Simulation summary

formula, space group, theory, remark, V/N [Å³/atom], expt.
YSc3Zn4, #123, r²SCAN, -, 19.5, -
SrTiPt2, #65, r²SCAN, -, 19.7, -
Ba2FeLi, R3m, GGA-PBEsol, not the ground state, 36.0, -
Be4Se3O, #215, r²SCAN-L, -, 14.2, -
Ni2ZnSb, #225, HSE, -, 13.6, -
CsRb2Au3Bi2, #166, GGA-PBEsol, -, 33.6, -
SrSc2HfO6, #164, LDA, -, 13.0, -
CrB-type TiB, -, PET-OMAD-S (machine-learned potential), -, 10.4, TiB (Pnma): volume 10.67 Å³/atom (diffraction)
Mg2TiGeO6, #146, r²SCAN, -, 10.0, -
In2SeBr6, #87, LDA, -, 27.6, -
BaGa2S2Te2, Cccm, r²SCAN, -, 31.7, -
Cr2RuIr5, #139, r²SCAN, doubtful, 13.7, -
NaRa2O6Cl, #225, TM, -, 13.8, -
RbLaSeTe, #160, r²SCAN, -, 37.7, -
BaPtZn2Ga, #107, GGA-PBEsol, -, 20.8, -
Al2ZnSnN4, #6, GGA-PBEsol, -, 11.9, -